Computed values

We ran PBE+U on Sr2Mg2CoF10 (C2/m) and found that its volume is 12.9 Å³/atom.
We ran LDA on ZrSnTe4 (I-4) and found that its volume is 35.3 Å³/atom.
We ran r²SCAN on TaMo2CrN4 (P3m1) (at 9 GPa) (remark: doubtful) and found that its volume is 9.6 Å³/atom.
When Cr1 Li2 Se2 (P-4m2) is calculated with LDA, the volume is 19.4 Å³/atom.
When half-Heusler HfPdSn (F-43m) is calculated with PET-MAD-S 1.6 (machine-learned potential), the volume is 21.0 Å³/atom. In the lab, HfPdSn (F-43m) shows a volume of 20.83 Å³/atom (diffraction).
When S4 Ta1 W1 (P-6m2) is calculated with r²SCAN+rVV10, the volume is 18.8 Å³/atom.
When Co1 Ge2 Ni3 Si2 (Pm) is calculated with GGA-PBEsol, the volume is 12.3 Å³/atom.
When O1 Se1 Ta1 (Pmn2_1) is calculated with GGA-PBE, the volume is 17.3 Å³/atom.